Computed values

DFT-LDA predicts that PbSn2Si in P-4m2, No. 115 has a mean density of states in a window of roughly ±0.2 eV centred on EF of 0.111 states/eV per atom, a Voigt–Reuss–Hill shear modulus of 27.80 GPa, a modulus of elasticity (Hill average) of 70.26 GPa, an elastic constant C11 of 90.87 GPa, an elastic constant C12 of 22.92 GPa and an elastic constant C13 of 35.49 GPa.
revPBE predicts that NbYO4 in P-4m2, No. 115 (at 12 GPa) (remark: doubtful) has an electron effective mass of 0.62 m_0.
DFT (PBE) gives TiRuBi in P-62m (at 2 GPa) a mean density of states in a window of roughly ±0.2 eV centred on EF of 0.877 states/eV per atom.
DFT (PBEsol) predicts that ordered Sn0.5Ge0.5Te in R-3m, No. 166 ([1-100]–[0001] shear strain: +6.75%) has an avg. NN distance rNN of 2.921 Å, a shortest Ge nearest-neighbour distance of 2.888 Å and a first-shell Ge bond distance (max.) of 3.018 Å.
DFT (PBEsol) predicts that Sc4YN5 in C2/m, No. 12 (ε_biax = -1% in the (001) plane) has a volume of 11.6 Å³/atom.
MACE-MPA-0 (machine-learned potential) gives Ga3SbN4 in Cm, No. 8 a ΔHf of -0.06 eV atom⁻¹.
DFT (PBE) gives AlScYN3 in P3m1, No. 156 an incompressibility of 190 GPa.
rVV10 predicts that TaPtTe4 in P2/m has a mean density of states in a window of roughly ±0.2 eV centred on EF of 0.664 states/eV per atom.
DFT (PBEsol) gives CoPtGeSi in Pm, No. 6 a lattice constant a of 5.324 Å, a b of 3.430 Å, a unit-cell edge length c of 6.010 Å, a density of 10.73 g/cm3, an avg. NN distance rNN of 2.329 Å and a lattice angle β of the conventional cell of 90.36 degrees.
PET-OMAD-S+D3(BJ) (machine-learned potential) gives MoW3S8 in Imm2 (+1.2% uniaxial strain along [001]) a volume of 16.6 Å³/atom.
DFT-LDA gives NiAs-type MgTe in P63/mmc (at 3 GPa) a volume of 24.6 Å³/atom. Experimentally, MgTe (P63mc) at ambient pressure has a volume of 33.00 Å³/atom (diffraction).
GFN1-xTB (tight binding) gives Zr3S4 in Cmmm, No. 65 (ε_biax = -1.5% in the (100) plane) a mean density of states in a window of roughly ±0.2 eV centred on EF of 3.474 states/eV per atom and a half-trace of the in-plane stress tensor (compression negative) of -1.336 GPa.
DFT (PBEsol) gives CsTlSn2Cl6 in P4/mmm an electron effective mass of 0.14 m_0.
DFT (PBEsol) predicts that rock-salt ZrN in Fm-3m (+2% uniaxial strain along [110], other dimensions held) has an avg. NN distance rNN of 2.272 Å, a shortest N nearest-neighbour distance of 2.272 Å and a first-shell N bond distance (max.) of 2.295 Å.
hybrid DFT (HSE06) predicts that ordered Ba0.5Ca0.5ReH9 in P-3m1, No. 164 (ε_[0001] = +3.6%, uniaxial) has a calculated minimum direct energy gap of 4.691 eV.
DFT (PBEsol) gives ordered AlP0.25As0.5Sb0.25 in Cm, No. 8 a calculated energy gap of 0.80 eV.
DFT (PBEsol) gives NbPb2ScO6 in Pmm2, No. 25 (remark: doubtful) an electron effective mass of 0.90 m_0.
DFT-LDA gives ordered Ge0.4Si0.6 in R3m, No. 160 (ε_biax = +2% in the (0001) plane) a calculated minimum direct energy gap of 0.433 eV.
MEAM (force field) predicts that rock-salt TiN in Fm-3m (+2% uniaxial strain along [001]) has a volume of 9.7 Å³/atom. Measurements on unstrained TiN (Fm-3m) find a volume of 9.51 Å³/atom (diffraction).
DFT-LDA gives Co6MgGe6 in P6/mmm, No. 191 a mean density of states in a window of roughly ±0.4 eV centred on EF of 0.638 states/eV per atom.
MACE-MPA-0 (machine-learned potential) predicts that ZrAl2SrO6 in P4/mmm, No. 123 (at 4 GPa) has a volume of 10.1 Å³/atom.
PBE+U predicts that AlCu4Eu4Mg15 in Cmmm, No. 65 has a lattice constant a of 13.23 Å, a b of 19.74 Å and a unit-cell edge length c of 4.373 Å.
LDA (VWN) gives Na2CaOF2 in P4/mmm (+1% biaxial strain in the (001) plane, other dimensions held) a calculated minimum direct energy gap of 2.000 eV.
PET-OMAD-S+D3(BJ) (machine-learned potential) predicts that BiSbSe2Te in R3m has a lowest q = 0 optical phonon frequency ν_opt (minus sign if imaginary) of 53.35 cm⁻¹.
vdW-DF-C09 predicts that NbLi6AsO8 in P2, No. 3 (+3% [010] uniaxial strain, lateral dimensions fixed) (remark: doubtful) has a hole effective mass (harmonic mean over directions) of 1.879 m_0.
PET-OMat-S (machine-learned potential) predicts that MoNbN2 in P-3m1, No. 164 has a volume of 10.6 Å³/atom.
PBE+U gives defect chalcopyrite Ga2HgSe4 an electron effective mass of 0.11 m_0.
DFT-LDA predicts that AsSbSe2Te in R3m, No. 160 has a calculated energy gap of 0.22 eV.
DFT-LDA predicts that Sn3Se2S4 in P-1, No. 2 has a calculated energy gap of 0.92 eV.
DFT (PBE) predicts that NiPd2PtGe4 in Pm, No. 6 (ε_[100] = -1.5%, uniaxial) has a first-shell Pt bond distance (max.) of 3.018 Å and an average Poisson strain of 0.583 %.
rev-vdW-DF2 gives AlBCSe in P3m1, No. 156 a ΔHf of 0.26 eV atom⁻¹.
PBE+D3(BJ) predicts that Al2YN3 in P-3m1, No. 164 has a volume of 12.5 Å³/atom.